Calculated properties

According to HSE06 hybrid DFT, SiS2 (space group No. 33) (+1.5% biaxial strain in the (001) plane) has a volume per atom of 23.1 Å^3/atom. Measurements on unstrained SiS2 (I-42d) find a volume of 21.34 Å³/atom (diffraction).
According to MACE-MPA-0 (machine-learned potential), Mg4IrPdIn2 (space group P-6m2) has a formation energy from the elements of -0.37 eV/atom.